We ran hybrid DFT (HSE06) on B$_2$PAs (space group No. 115) and found that its theoretical smallest direct gap is 2.031 eV.

We ran DD-RSH-CAM on Ba2OPo (space group P4/nmm) and found that its theoretical smallest direct gap is 2.906 eV.

When ferroelectric lithium tantalate (space group No. 161) (+1.5% (0001) biaxial strain) is calculated with DFT (r2SCAN), the theoretical smallest direct gap is 4.265 eV. Experiment gives unstrained LiTaO3 (R3c) a smallest direct gap of 4.9 eV (298 K).

When Mg$_3$ZnGe$_2$O$_8$ (space group No. 166) is calculated with hybrid DFT (HSE06), the theoretical smallest direct gap is 4.406 eV.

We ran DD-r2SCANH+SOC on IGZO (space group No. 160) (uniaxial strain ε = -0.75% along [1$\bar{1}$00]) and found that its theoretical smallest direct gap is 4.003 eV. In the lab, unstrained InGaZnO4 (R-3m) shows a band gap of 3.27 eV (powder, optical gap).

We ran SCAN on InGaAl2N4 (space group R-3m) and found that its theoretical smallest direct gap is 3.059 eV.

We ran r2SCAN+rVV10 on BaSrCa$_2$P$_2$O (space group No. 107) (uniaxially strained by +1% along [001], zero transverse strain) and found that its theoretical smallest direct gap is 1.121 eV.

We ran B3LYP on ScBiO4 (space group Cmmm) and found that its theoretical smallest direct gap is 1.987 eV.

We ran hybrid DFT (HSE06) on sodium disulfide (space group No. 2) (in the unit cell of NaSe) and found that its theoretical smallest direct gap is 2.817 eV.

We ran DFT-PBEsol on molybdenum dinitride (space group No. 187) (biaxially strained by +2.25% in the (0001) plane, cell otherwise fixed) and found that its theoretical smallest direct gap is 1.075 eV.

When Sr4GeS5 (space group I4) (at 2 GPa) is calculated with hybrid DFT (HSE06), the theoretical smallest direct gap is 3.418 eV.

We ran hybrid DFT (HSE06) on Si2N2O (space group Cmc21) and found that its theoretical smallest direct gap is 6.644 eV.

We ran r2SCAN+rVV10 on GeSc$_4$STe$_6$ (space group No. 164) and found that its theoretical smallest direct gap is 0.827 eV.

We ran hybrid DFT (HSE06) on hafnia (space group No. 60) (in the unit cell of TiO$_2$) and found that its theoretical smallest direct gap is 6.504 eV. In the lab, unstrained HfO2 (phase not stated) shows a smallest direct gap of 5.9 eV.

When Rb$_2$Li$_2$GeO$_4$ (space group No. 12) is calculated with hybrid DFT (HSE06), the theoretical smallest direct gap is 4.656 eV.

We ran hybrid DFT (HSE06) on RbLaSnBr6 (space group P312) and found that its theoretical smallest direct gap is 4.298 eV.

When CsRbLa2O4 (space group P-6m2) is calculated with MS-PBEl, the theoretical smallest direct gap is 3.509 eV.

When LiLa$_2$NbO$_6$ (space group No. 14) (+0.5% (001) biaxial strain) is calculated with hybrid DFT (HSE06), the theoretical smallest direct gap is 5.159 eV.

When mercury(II) molybdate (space group No. 15) (uniaxial strain ε = +0.8% along [100]) is calculated with mTASK, the theoretical smallest direct gap is 3.314 eV.

When BeHgS2 (space group I-42d) is calculated with DFT (r2SCAN), the theoretical smallest direct gap is 1.896 eV.

We ran DD-RSH-CAM on ScGaN$_2$ (space group No. 12) (in the unit cell of ScInN$_2$) and found that its theoretical smallest direct gap is 1.992 eV.

We ran DFT (r2SCAN) on Cu$_2$CdSnSeTe$_3$ (space group No. 8) (uniaxial strain ε = +1.5% along [010]) (remark: doubtful: the gap is so narrow that the bands may be crossed or inverted) and found that its theoretical smallest direct gap is 0.118 eV.

When Cd$_2$Be$_2$S$_3$Se (space group No. 160) (uniaxially strained by -1.5% along [1$\bar{1}$00], zero transverse strain) is calculated with SOGGA11, the theoretical smallest direct gap is 1.692 eV.

When 2H-silicon carbide (space group No. 186) (sheared by +2.4% between the [11$\bar{2}$0] and [1$\bar{1}$00] axes) is calculated with DFT-PBEsol, the theoretical smallest direct gap is 3.769 eV. Experimentally, unstrained SiC (3C, F-43m) has a smallest direct gap of 6.0 eV (298 K).